Computed values

GGA-PBEsol gives K2Hg2BiSb (P-6m2) a volume per atom of 35.2 Å3/atom.
GGA-PBE gives β′-NbRu a volume per atom of 15.9 Å3/atom. Measurements on it find a volume of 15.21 Å³/atom (diffraction).